When cubic BaSrMgMoO6 [F-43m, No. 216] (at 20 GPa) is calculated with TASK, the computed band gap is 3.0 eV. When orthorhombic TiIr2 [Cmmm, No. 65] is calculated with DFT-r2SCAN, the formation energy is -0.9 eV/atom. We ran WC on monoclinic In2CuSn [Pm, No. 6] and found that its computed band gap is 0.0 eV. We ran DFT-PBEsol on tetragonal Sc2SbSe [P4/mmm, No. 123] and found that its density of states within about 0.2 eV of the Fermi level is 0.453 states/eV per atom, its mean Fermi velocity is 5.535 10⁵ m/s, its shear modulus (Hill average) is 45.46 GPa, its Young's modulus (Hill average) is 114.4 GPa, its elastic constant C11 is 133.8 GPa and its elastic constant C12 is 79.11 GPa. When tetragonal Rb2Sc2F4BrCl3 [I4mm, No. 107] is calculated with DFT-r2SCAN, the density is 3.046 g/cm³, the mean distance to the nearest neighbour is 2.412 Å, the lattice constant a is 5.731 Å, the lattice constant c is 17.36 Å, the mean distance from Cl to its nearest neighbour is 2.497 Å and the mean distance from Br to its nearest neighbour is 2.644 Å. When hexagonal Mo4GaC2As [P-6m2, No. 187] is calculated with DFT (LDA), the density of states within about 0.2 eV of the Fermi level is 0.608 states/eV per atom. When rhombohedral Li2BaMg2Ge2 [R-3m, No. 166] is calculated with SOGGA, the formation energy is -0.4 eV/atom. Experiment gives CuGaS2 (I-42d) a volume of 18.75 Å³/atom (diffraction). We ran DFT-r2SCAN on chalcopyrite CuGaS2 and found that its volume is 19 Å³/atom. We ran rSCAN on tetragonal Rb2AsF5 [I4mm, No. 107] and found that its formation energy is -2.6 eV/atom. We ran vdW-DF3-opt2 on hexagonal YAl2 [P6/mmm, No. 191] and found that its volume is 21 Å³/atom. We ran DFT (LDA) on monoclinic InAgAs2 [P2/m, No. 10] and found that its computed band gap is 0.0 eV. We ran DFT-PBEsol on cubic RuPtGaAl [F-43m, No. 216] and found that its lowest optical phonon at the zone centre (negative if imaginary) is 155.2 cm⁻¹, its electron-phonon coupling constant λ is 0.241 and its electrons' mean free path at 300 K is 22.52 nm. We ran sX-LDA on rhombohedral GeSbSe3 [R-3, No. 148] (+1% uniaxial strain along [1-100]) and found that its computed band gap is 0.3 eV. We ran DFT-HSE06 on trigonal MgHgTe2 [P3m1, No. 156] (at 4 GPa) and found that its computed smallest direct gap is 1.262 eV. When monoclinic MgCd2HgS4 [Pm, No. 6] (-2.4% uniaxial strain along [001]) is calculated with DFT-PBEsol (remark: doubtful), the mean electronic relative permittivity is 6.306 and the long-wavelength refractive index (mean over directions) is 2.511. When tetragonal RbTaAs2 [I-42d, No. 122] is calculated with DFT-r2SCAN, the hole mass (harmonic mean over directions) is 0.358 m_e. When trigonal Y3Sb2S [P-3m1, No. 164] is calculated with HISS, the density of states within about 0.2 eV of the Fermi level is 0.250 states/eV per atom. We ran HSEsol on KIF2 [P63/mmc] and found that its computed band gap is 2.9 eV. When LaFe2Ge2 [I4/mmm] is calculated with MACE-MPA-0 (machine-learned potential) (remark: without LO-TO splitting), the highest zone-center phonon frequency is 251 cm-1. We ran optB86b-vdW on orthorhombic Mn2GeSe4 [Cmmm, No. 65] (remark: not the ground state) and found that its computed band gap is 0.0 eV. When monoclinic ZnC2N2S2 [C2/m, No. 12] is calculated with rVV10, the mean distance from the Zn site to its 2 nearest neighbours is 1.967 Å. We ran BLYP on tetragonal BaSrCa2Sb2O [I4mm, No. 107] and found that its volume is 31 Å³/atom. When monoclinic KLa2NbO6 [C2/m, No. 12] (-1% biaxial strain in the (001) plane) is calculated with DFT-r2SCAN, the energy relative to the unstrained cell is 2.026 meV/atom and the mean in-plane stress, positive in tension is -2.092 GPa. When monoclinic WNb3Si3Ge [Pm, No. 6] is calculated with DFT-PBEsol, the mean distance from the Nb site to its 12 nearest neighbours is 2.852 Å.